Calculated properties

Formula	Symmetry	System	Method	Remark	Result	experiment
Hf5Ge3	P63/mcm	Mg_Hf (15-fold site), site fraction 1/20	r2SCAN+SOC	-	density of states within about 0.4 eV of the Fermi level 0.465 states/eV per atom	-
GaTa2C MAX phase	P63/mmc	Ni_Ga, site fraction 1/8	r2SCAN	-	lattice constant a 3.108 Å; lattice constant c 13.49 Å; mean distance from the doped site to its 12 nearest neighbours 2.942 Å; change in volume per atom -0.447 %	-
Cu4Pd4Pt	I4/mmm	-	PET-OMat-S (machine-learned potential)	-	shear modulus (Hill average) 50.81 GPa; Young's modulus (Hill average) 138.1 GPa; elastic constant C11 250.1 GPa; elastic constant C12 101.7 GPa; elastic constant C13 143.4 GPa; elastic constant C33 190.4 GPa	-
Al8MoTaTi2	Pm	-	GAM	-	density of states within about 0.4 eV of the Fermi level 0.574 states/eV per atom	-
Sc2O2ClBr	Pmm2	sheet, N = 3 layers	LDA	-	computed smallest direct gap 2.981 eV	-
α-cristobalite beryllium fluoride	P41212	neutral V_F, calculated in a cell of 48 atoms	HSE06	-	mean outward shift of the defect site's first shell of neighbours -0.115 Å; largest shift of a host atom 0.385 Å	-
Pb2CsCl5	Immm	neutral V_Cl (4-fold site), calculated in a cell of 32 atoms	r2SCAN	-	computed widest gap near the Fermi level 2.308 eV; computed gap between filled and empty levels 0.843 eV	undoped Pb2CsCl5 (I4/mcm): optical gap = 4.46 eV (powder, diffuse reflectance onset)
Ni7Pt2Co2	C2/m	-	PBEsol	-	longitudinal speed of sound in a polycrystal 5.552 km/s; transverse speed of sound in a polycrystal 2.901 km/s; elastic Debye temperature 430.0 K	-
MoO3 (molybdic oxide)	P4/nmm	-	r2SCAN	-	density 4.213 g/cm³; mean distance to the nearest neighbour 1.798 Å; lattice constant a 5.261 Å; lattice constant c 4.099 Å; mean distance from Mo to its 6 nearest neighbours 1.945 Å	MoO3 (molybdite, Pnma): density = 4.71 g/cm³ (299 K, X-ray density)
wolframite-type nickel molybdate	-	Li_Ni, 25% Li-doped	PBEsol	not the ground state	net spin moment of the cell 5 μB; largest spin moment on one atom 1.232 μB	-
Pt8Ni	I4/mmm	(001) surface, 7.7 Å film	optB88-vdW	-	density of states within about 0.2 eV of the Fermi level 1.584 states/eV per atom; spin polarisation near the Fermi level -17.32 %; largest spin moment on one atom 0.908 μB	-
VGe	P213	(001) surface, 7.2 Å film	rMS-RPBEl	-	work function 4.11 eV	-